Simulation summary

Mo2SSe2Te (P3m1, trigonal), neutral antisite Te on the Se sublattice (site 1 of 2), 24-atom cell
functional: PBE+D3(BJ)
mean outward shift of the defect site's first shell of neighbours: 0.043 Å
largest shift of a host atom: 0.045 Å

InAlO3 (R3c, rhombohedral), (11-20) facet, 5.2 Å film
functional: optB88-vdW
electron affinity: 5.0 eV

B27 titanium monosilicide, (100) facet, 6.5 Å film
functional: LDA
remark: doubtful
density of states within about 0.2 eV of the Fermi level: 0.594 states/eV per atom

zirconium disulfide (P2_1/c, monoclinic)
functional: r2SCAN+D3(BJ)
volume: 20 Å³/atom

HgZnSeTe (P3m1, trigonal), (11-20) facet, 4.3 Å film
functional: r2SCAN
surface energy: 0.1 J/m2

gallium phosphide, slab model of the (110) surface, about 10 Å thick, with N for the outermost P
functional: PBEsol
mean distance to the nearest neighbour: 2.129 Å
height between the outermost atoms: 6.745 Å
distance from a replaced site to the nearest atom of the rest of the film: 1.923 Å

MnBiSbTe4, neutral Te vacancy (next to 3 Sb) in a sheet, 28-atom cell
functional: PBEsol
remark: doubtful
work function: 4.2 eV

Bi2O2Se (I4/mmm), Pb substituting for Bi, 10% Pb
functional: HSE06+D3(BJ)
remark: doubtful: the moment doesn't fit the electron count, so bands are partly filled on this k-mesh
calculated widest gap near the Fermi level: 1.008 eV
calculated gap between filled and empty levels: 0.000 eV
net spin moment of the cell: 0.500 μB
largest spin moment on one atom: 0.049 μB

Mg2Cd3Zn3O8 (P3m1, trigonal), Mg-site Au (site 2 of 2), 16.7% Au
functional: PBEsol
net spin moment of the cell: 1.069 μB
largest spin moment on one atom: 0.467 μB

ZrSnHf4O12 (I222, orthorhombic)
functional: PBEsol
volume: 24 Å³/atom

rhombohedral chromium tribromide
functional: SCAN
net moment: 0.8 μB/atom
expt.: saturation moment per atom = 0.769 μB (rhombohedral layered, single crystal, 2 K, SQUID magnetometry)

ScIn3N4 (Pm-3m)
functional: PET-MAD-S 1.6 (machine-learned potential)
elastic Debye temperature: 553.9 K

HfZrO4 (Cmmm), (100) surface, 13.8 Å film
functional: PBE
electron affinity: 3.6 eV

In2GaP3 (Imm2), (010) surface, 6.1 Å film
functional: LDA
ionization energy: 5.2 eV

InGaSe2, Ga-site Pb in a sheet, 1 in 9
functional: PBE
remark: doubtful
net spin moment of the cell: 0.497 μB
largest spin moment on one atom: 0.098 μB

Zn5SeTe4 (R3m, rhombohedral), (11-20) facet, 8.5 Å film
functional: WC
ionization energy: 5.4 eV

CdSnO3 (R32), neutral O vacancy (4-fold site), 30-atom cell
functional: r2SCAN
calculated widest gap near the Fermi level: 0.227 eV
calculated gap between filled and empty levels: 0.227 eV
expt.: undoped CdSnO3 (perovskite): band gap = 3.0 eV

SrIn2P2 (P6_3/mmc, hexagonal), (11-20) facet, 4.1 Å film
functional: PET-MAD-S 1.6+D3(BJ) (machine-learned potential)
surface energy: 0.8 J/m2

wurtzite cadmium selenide
functional: PET-OMAD-S (machine-learned potential)
volume: 28 Å³/atom
expt.: volume = 28.05 Å³/atom (diffraction)

MgZnTe2 (P3m1, trigonal), (11-20) facet, 6.7 Å film
functional: HSE06@PBE
calculated smallest direct gap: 3.089 eV

wurtzite aluminum arsenide (P6_3mc, hexagonal), (11-20) facet, 6.0 Å film
functional: PBEsol
electron affinity: 4.5 eV
expt.: AlAs (zincblende, F-43m): electron affinity = 3.5 eV (298 K)

TiTa2Si6 (C222, orthorhombic), (001) facet, 6.6 Å film
functional: PBE
work function: 4.0 eV

TaSiC2 (P3m1, trigonal)
functional: SevenNet-l3i5 (machine-learned potential)
energy of formation: 0.0 eV/atom

WSeTe, sheet
functional: PBE
remark: doubtful
electron affinity: 3.9 eV

MnAl12 (Im-3), Ni substituting for Al, 1 in 24
functional: r2SCAN
density of states within about 0.4 eV of the Fermi level: 0.375 states/eV per atom

HfZrPdPtSi2 (Pmc2_1, orthorhombic), (010) facet, 7.5 Å film
functional: PBEsol
mean distance to the nearest neighbour: 2.542 Å
distance between the film's outermost nuclei: 6.141 Å
shortest distance between two atoms: 2.424 Å

Ca4Te3Se (Pm-3m, cubic)
functional: PBEsol
energy of formation: -1.7 eV/atom

YAuGe (P63mc)
functional: PET-OMAD-S (machine-learned potential)
energy of formation: -0.9 eV/atom

chalcopyrite magnesium silicon nitride (I-42d, tetragonal), neutral Si-site vacancy, 32-atom cell, from the pure elements
functional: r2SCAN
defect formation energy: 11.2 eV

hcp Ni (P63/mmc), (0001) surface, 4.0 Å film
functional: vdW-DF-C09
density of states within about 0.2 eV of the Fermi level: 1.912 states/eV per atom
spin polarisation near the Fermi level: -81.72 %
largest spin moment on one atom: 0.692 μB

dicalcium stannide (Pnma, orthorhombic), Ca-site Y (4-fold site), 1 in 16
functional: revPBE
substitution energy: 0.3 eV

CrTaO4 (I41md), (110) surface, 7.0 Å film
functional: PBE
ionization energy: 6.4 eV